{"formula": "Cd2HgBe2S5", "sg": "R3m", "xc": "DFT (PBEsol)", "mean electron mass [electron masses]": 0.17}
{"formula": "CsNa2CuS2", "sg": "I4/mmm", "xc": "DD-RSH-CAM", "computed band gap [eV]": 4.51}
{"formula": "CsCl-type ZnMn", "case": "on the lattice of TaMn", "xc": "PET-OMat-S (machine-learned potential)", "remark": "without LO-TO splitting", "top optical phonon [cm⁻¹]": 204}
{"formula": "Sr4GeSI2", "sg": "P2/m", "xc": "DFT (PBEsol)", "shear modulus (Hill average) [GPa]": 16.96, "Young's modulus (Hill average) [GPa]": 41.90, "Poisson's ratio (Hill average)": 0.235, "longitudinal speed of sound in a polycrystal [km/s]": 3.361, "transverse speed of sound in a polycrystal [km/s]": 1.977, "elastic Debye temperature [K]": 201.5}
{"formula": "Co2HfSi2", "sg": "I4/mmm", "case": "-0.75% biaxial strain in the (100) plane", "xc": "optB88-vdW", "density of states within about 0.2 eV of the Fermi level [states/eV per atom]": 0.542, "energy relative to the unstrained cell [meV/atom]": 1.640, "mean in-plane stress, positive in tension [GPa]": -2.562}
{"formula": "MgTe", "sg": "F-43m", "case": "+0.8% biaxial strain in the (001) plane", "xc": "DSH", "computed smallest direct gap [eV]": 3.677, "experiment": "unstrained MgTe (F-43m): band gap 3.6 eV"}
{"formula": "Sn7Pb intermetallic", "sg": "P-43m", "xc": "DFT (PBEsol)", "longitudinal speed of sound in a polycrystal [km/s]": 3.312, "transverse speed of sound in a polycrystal [km/s]": 1.818, "elastic Debye temperature [K]": 183.1}
{"formula": "Cu2TeI6", "sg": "R-3", "xc": "rVV10", "remark": "without LO-TO splitting", "top optical phonon [cm⁻¹]": 174}
{"formula": "rubidium sodium thorium oxide (Rb2Na2ThO4)", "sg": "C2/m", "xc": "DFT (PBEsol)", "energy of formation [eV per atom]": -2.13}
{"formula": "La4IrZn3 intermetallic", "sg": "P4/mmm", "xc": "vdW-DF-cx", "remark": "doubtful: it includes the strain energy of another functional's geometry", "energy of formation [eV per atom]": -0.39}
{"formula": "Al6C3TeS2", "sg": "C2", "xc": "PET-OMat-S (machine-learned potential)", "shear modulus (Hill average) [GPa]": 56.96, "Young's modulus (Hill average) [GPa]": 143.4, "highest zone-centre vibration of the computed cell [cm⁻¹]": 674.6, "energy of mixing from Al2CS and Al2CTe in the P-4m2 structure [meV/atom]": 32.36, "Poisson's ratio (Hill average)": 0.258, "longitudinal speed of sound in a polycrystal [km/s]": 7.345}
{"formula": "SiO2", "sg": "P21", "case": "at 16 GPa", "xc": "DFT (PBEsol)", "static permittivity": 5.0, "experiment": "SiO2 (amorphous) at ambient pressure: static permittivity 3.78 (298 K)"}
{"formula": "Zr2GeC", "sg": "R3m", "xc": "MACE-MPA-0 (machine-learned potential)", "elastic constant C44 [GPa]": 70.31, "Poisson's ratio (Hill average)": 0.279, "longitudinal speed of sound in a polycrystal [km/s]": 5.968, "transverse speed of sound in a polycrystal [km/s]": 3.305, "elastic Debye temperature [K]": 430.4}
{"formula": "nickel silicide (NiSi)", "sg": "Fm-3m", "xc": "DFT-LDA", "remark": "doubtful: it includes the strain energy of another functional's geometry", "energy of formation [eV per atom]": -0.03, "experiment": "NiSi (Pnma): formation enthalpy -85.3 kJ/mol, or -0.442 eV/atom (298 K)"}
{"formula": "Ba2H3I", "sg": "P-3m1", "xc": "LAK", "computed band gap [eV]": 2.92}
{"formula": "CsLiPdF6", "sg": "P312", "xc": "WC", "remark": "doubtful: it includes the strain energy of another functional's geometry", "energy of formation [eV per atom]": -2.13}